First-principles data

With PBEsol, we obtain for a (11$\bar{2}$0)-oriented surface of Np$_{2}$NSb (space group #166) (10.0 Å film) (remark: doubtful: the result may have an error that comes from the set-up or the analysis) a maximum local spin moment of 3.044 μB.
Calculations on a Ti-for-Ta substitution in TaRhAl$_{2}$ (space group #123) (1 in 8) with vdW-DF2 (remark: doubtful: it includes the strain energy of another functional's geometry) yield a substitutional energy of -0.43 eV.
With PBEsol, we obtain for a (010)-oriented surface of AuAgSn$_{2}$ (space group #11) (6.5 Å film) a surface formation energy of 0.74 J m⁻².
Calculations on a (101)-oriented surface of Ir$_{2}$PdGa$_{3}$ (space group #123) (11.2 Å film) with r2SCAN yield a calculated band gap of 0.00 eV.
Calculations on a (100)-oriented surface of RuAsSe (space group #14) (11.2 Å film) with r2SCAN yield an electron affinity χ of 4.83 eV.
Calculations on a (010)-oriented surface of CaAl$_{2}$O$_{4}$ (space group #11) (5.7 Å film) with HSE06 yield a calculated band gap of 5.18 eV.
Calculations on a neutral Sb vacancy in LaPtSb (space group P63mc) (24-atom cell, from the pure elements) with HSE06 (remark: doubtful: it includes the strain energy of another functional's geometry) yield a defect formation enthalpy ΔH$_{f}$ of 3.55 eV.
With PET-MAD-S 1.6 (machine-learned potential), we obtain for Y2Pt6P (space group C2/m) a polycrystalline shear modulus in the Voigt-Reuss-Hill approximation of 48.77 GPa, a polycrystalline Young's modulus (Hill) of 133.1 GPa and a Hill-averaged Poisson ratio of 0.365.
Calculations on Co$_{3}$Cu$_{3}$Ni$_{2}$ (space group #10) with HSE06 (remark: doubtful: it includes the strain energy of another functional's geometry) yield an excess enthalpy over a mechanical mixture of P2/m Co$_{3}$Ni$_{5}$ and P2/m Co$_{3}$Cu$_{5}$ of 9.209 meV per atom.
Calculations on a Si-for-Al substitution (4-fold site) in Ba$_{4}$CaInAl$_{5}$ (space group #187) (1 in 20) with r2SCAN yield a mean density of states in a window of roughly ±0.4 eV centred on E$_{F}$ of 0.532 states/eV per atom.
With PBEsol, we obtain for the (111) surface of CdO (space group Pm-3n) (5.4 Å film) an electron affinity χ of 4.66 eV.
With r2SCAN+rVV10, we obtain for a Cl-for-S substitution in K$_{2}$CuVS$_{4}$ (space group #70) (1 in 16) a cell spin magnetic moment of 1 μB and a maximum local spin moment of 0.920 μB.
Calculations on Cs2RuF2I2Br2 (space group #69) with r2SCAN yield a maximum local spin moment of 1.654 μB.
Calculations on BaPdPb$_{3}$ (space group #42) with HSE06 yield a calculated band gap of 0.00 eV.
Calculations on Co$_{2}$Pt$_{2}$Ni$_{3}$ (space group #12) with PET-OMat-S (machine-learned potential) yield an incompressibility of 175 GPa.
Calculations on a (110)-oriented surface of MgY$_{2}$Sc (space group #99) (14.9 Å film) with SCAN+rVV10 yield a vacuum work function of 3.27 eV.
With HSE06, we obtain for a (11$\bar{2}$0)-oriented surface of K$_{2}$Pb$_{2}$AsSb (space group #156) (6.6 Å film) an electron affinity χ of 2.87 eV.
Calculations on RbCaVI$_{4}$Cl$_{2}$ (space group #5) with PBEsol yield a maximum local spin moment of 1.911 μB and an excess enthalpy over a mechanical mixture of P312 RbCaVCl$_{6}$ and P312 RbCaVI$_{6}$ of -3.067 meV per atom.
With revM11, we obtain for KNa$_{2}$YI$_{6}$ (space group #146) a calculated largest E$_{g}$ near the Fermi energy of 9.184 eV and a calculated E$_{gap}$ (HOMO-LUMO) of 9.184 eV.
With SevenNet-0 (machine-learned potential), we obtain for NbCuTe2 (space group P21/m) a volume of 22.9 Å³/atom.
Calculations on a (110)-oriented surface of Y$_{5}$PtTe$_{4}$ (space group #139) (6.0 Å film) with vdW-DF-cx (remark: doubtful: it includes the strain energy of another functional's geometry) yield a surface formation energy of 0.69 J m⁻².
With rVV10, we obtain for GdSI (space group #59) a volume of 34.9 Å³/atom.
Calculations on SnTe (space group #164) with r2SCAN yield a unit-cell edge length a of 4.398 Å and a c-axis length of 7.867 Å.
With PBEsol, we obtain for Ta$_{2}$Se$_{3}$ (space group #11) a formation energy from the elements of -0.79 eV atom⁻¹.
Calculations on a neutral In vacancy in In$_{4}$GaAs$_{5}$ (space group #82) (40-atom cell, from the pure elements) with PBEsol yield a defect formation enthalpy ΔH$_{f}$ of 3.26 eV.
With PBEsol+DMFT, we obtain for an As-for-Si substitution (9-fold site) in MgRh$_{6}$Si$_{4}$ (space group #187) (1 in 12) a largest persistent d-electron local moment in the paramagnet of 0.053 μB and a largest unscreened (instantaneous) d-shell local moment of 1.169 μB.
With HSEsol, we obtain for Sb substituting for Se (SbSe) in SrBaSe2O6 (space group #148) (site fraction 1/8) a calculated largest E$_{g}$ near the Fermi energy of 3.111 eV, a calculated E$_{gap}$ (HOMO-LUMO) of 1.817 eV, a cell spin magnetic moment of 1 μB and a maximum local spin moment of 0.355 μB.
Calculations on a (010)-oriented surface of La$_{2}$MnNiO$_{6}$ (space group #14) (10.8 Å film) with PBEsol+U yield a calculated band gap of 1.19 eV. Experimentally, bulk La2MnNiO6 (P21/c) has a band gap of 1.4 eV.
With HSE06, we obtain for Sc2InSe (space group P63/mmc) a mean density of states in a window of roughly ±0.4 eV centred on E$_{F}$ of 0.462 states/eV per atom.
With r2SCAN, we obtain for a neutral O vacancy (site 2 of 2) in K2PbCr2O8 (space group R-3m) (26-atom cell) a mean radial displacement of the defect's first coordination shell (positive outward) of 0.969 Å and a maximum atomic displacement in the host lattice of 0.972 Å.
With HISS, we obtain for a (10-10) slab of ThFr2I6 (space group P-3m1) (slab thickness = 7.3 Å) (remark: doubtful: it includes the strain energy of another functional's geometry) a surface formation energy of 0.06 J m⁻².
Calculations on Nb$_{5}$S$_{4}$ (space group #87) with r2SCAN+SOC yield a mean density of states in a window of roughly ±0.4 eV centred on E$_{F}$ of 0.474 states/eV per atom.